CaMnF4 (space group I4/mcm) (-2.4% biaxial strain in the (001) plane) was studied in DFT-PBE, where its largest spin moment on one atom equals 4.164 μB, its energy relative to the unstrained cell equals 6.884 meV/atom and its mean in-plane stress, positive in tension equals -3.578 GPa.

Al4PAsSb2 (space group Cm) (-1% biaxial strain in the (100) plane) was studied in DFT-PBEsol, where its lowest optical phonon at the zone centre (negative if imaginary) equals 49.07 cm⁻¹.

MgTe$_4$Y$_2$ (space group P$\bar{6}$m2) was studied in DFT-PBE (remark: without LO-TO splitting), where its highest zone-center phonon frequency equals 238 cm⁻¹.

O$_3$ScTi (space group Pm$\bar{3}$m) (at 4 gigapascals) was studied in DFT-PBEsol, where its lattice constant a equals 3.775 Å, its density equals 4.348 g/cm³ and its mean distance to the nearest neighbour equals 2.044 Å.

Within DFT (LDA), O$_8$Si$_3$Sn (space group C2) (uniaxial [001] strain of -0.5%) is found to have a longest distance from Si to its first shell of neighbours of 1.630 Å and a mean transverse strain of 0.011 %.

FeCo2Ni (space group C2/m) (+3% uniaxial strain along [010], other dimensions held) was studied in DFT-PBE, where its net magnetic moment equals 1.7 μB per atom.

NbO$_4$Ti (space group P$\bar{4}$m2) (at 1.5 gigapascals) was studied in DFT-PBEsol, where its net magnetic moment equals 0.2 μB per atom.

Within DFT-PBEsol, NbO$_4$W (space group Cmmm) (under biaxial strain of +4.5% in the (001) plane, other dimensions fixed) (remark: without LO-TO splitting) is found to have a highest zone-center phonon frequency of 545 cm⁻¹.

Within DFT-PBEsol, Cu2Ga3Al3 (space group P-4m2) is found to have a volume of 15 Å³ per atom.

CuO$_6$SbSr$_2$ (space group Fm$\bar{3}$m) was studied in DFT-PBEsol, where its formation energy equals -1.9 eV per atom.

Within PET-OMAD-S (machine-learned potential), cubic magnesium germanide is found to have a shear modulus (Hill average) of 35.31 GPa, a Young's modulus (Hill average) of 85.27 GPa, an elastic constant C11 of 95.57 GPa, an elastic constant C12 of 25.05 GPa, an elastic constant C44 of 35.35 GPa and a Poisson's ratio (Hill average) of 0.207. Measurements on it find a shear modulus of 46.9 GPa (single crystal, isotropic average of measured single-crystal elastic constants), a C11 of 117.9 GPa (sound velocities), a C12 of 23 GPa (single crystal, 298 K, adiabatic) and a C44 of 47 GPa (single crystal, 298 K, adiabatic).

Within DFT (LDA), AlAs$_3$Ga$_3$Sb (space group P3m1) is found to have a volume of 24 Å³ per atom.

CPtSiSn (space group R3m) (at 8 gigapascals) was studied in rev-vdW-DF2, where its lowest optical phonon at the zone centre (negative if imaginary) equals 89.22 cm⁻¹.

Within DFT-r2SCAN, Ba$_3$O$_9$Ti$_2$Zr (space group Cmmm) (-2.4% biaxial strain parallel to (001)) is found to have a longest distance from Ti to its first shell of neighbours of 2.079 Å and a strain normal to the (001) plane of 1.663 %.

Within DFT (LDA), MnNiS2 (space group R-3m) is found to have a net magnetic moment of 0.8 μB per atom.

Within DFT-PBE, beta-magnesium arsenide (-2% biaxial strain parallel to (10$\bar{1}$0)) is found to have a computed band gap of 0.7 eV. Experiment gives unstrained Mg3As2 (cubic, Ia-3) a band gap of 2.6 eV.

Mg2SnGeN4 (space group Pc) (+1% biaxial strain in the (001) plane) was studied in DFT-PBEsol, where its volume equals 13 Å³ per atom.

Within HSEsol, AsBrK$_2$Li$_2$ (space group R3m) (at 1 gigapascals) is found to have a computed smallest direct gap of 0.873 eV.

O$_6$Pb$_2$RuTi (space group P4/mmm) was studied in DFT-PBE, where its density equals 8.751 g/cm³, its mean distance to the nearest neighbour equals 2.135 Å, its lattice constant a equals 3.955 Å, its lattice constant c equals 7.997 Å and its mean distance from the Pb site to its 12 nearest neighbours equals 2.807 Å.

Cd$_2$SeTe (space group R3m) was studied in PET-OMat-S (machine-learned potential), where its elastic constant C44 equals 11.71 GPa, its Poisson's ratio (Hill average) equals 0.344, its longitudinal speed of sound in a polycrystal equals 3.268 km/s, its transverse speed of sound in a polycrystal equals 1.595 km/s and its elastic Debye temperature equals 166.2 K.

Within DFT-PBE, zirconium titanate (ZrTiO$_4$) (space group I$\bar{4}$m2) is found to have a lowest optical phonon at the zone centre (negative if imaginary) of -168.5 cm⁻¹ and a mean electronic relative permittivity of 5.591.

Hg$_2$Mg$_3$Se$_6$Zn (space group P3m1) was studied in PET-OMAD-S (machine-learned potential), where its formation energy equals -0.8 eV per atom.

AlN$_5$Sc$_2$Y$_2$ (space group R3m) (cell parameters taken from Sc$_2$In$_2$AlN$_5$) was studied in DFT-r2SCAN, where its computed band gap equals 0.4 eV.

Ag$_3$Au$_3$Sn$_2$ (space group R$\bar{3}$m) (cell parameters taken from Ag$_3$Cu$_3$Sn$_2$) was studied in DFT-PBEsol, where its density of states within about 0.2 eV of the Fermi level equals 0.220 states/eV per atom.

Mg$_4$O$_7$Zn$_3$ (space group R$\bar{3}$m) (ordering with R$\bar{3}$m symmetry, 43% of pairs unlike) was studied in MACE-MPA-0 (machine-learned potential), where its volume equals 10 Å³ per atom.

Within DFT-PBE, CoMnP (space group P$\bar{6}$2m) (-1.2% biaxial strain parallel to (0001)) is found to have a volume of 11 Å³ per atom. In the lab, unstrained CoMnP (Pnma) shows a volume of 11.64 Å³/atom (diffraction).

Fe3Si (space group Fm-3m) was studied in DFT-r2SCAN, where its net magnetic moment equals 1.5 μB per atom. Experiment gives it a saturation moment per atom of 1.2 μB (DO3, extrapolated to 0 K).

Within DFT-PBE, HfO$_8$Zr$_3$ (space group I$\bar{4}$2m) is found to have a formation energy of -3.5 eV per atom.

Within DFT-r2SCAN, GeSb2S2Te2 (space group Cm) (at 1 GPa) (remark: doubtful: the gap is so narrow that the bands may be crossed or inverted) is found to have a computed band gap of 0.0 eV.

SrIn2P2 (space group P63/mmc) (+1.5% uniaxial strain along [0001]) was studied in MACE-MPA-0 (machine-learned potential), where its volume equals 27 Å³ per atom. In the lab, unstrained SrIn2P2 (P63/mmc) shows a volume of 25.86 Å³/atom (90 K, diffraction).

Within DFT-PBE, Al$_2$GaN$_3$ (space group Cmc2$_1$) is found to have a static dielectric constant of 9.

WMoS3Se (space group Cm) was studied in PET-OMat-S+D3(BJ) (machine-learned potential), where its volume equals 18 Å³ per atom.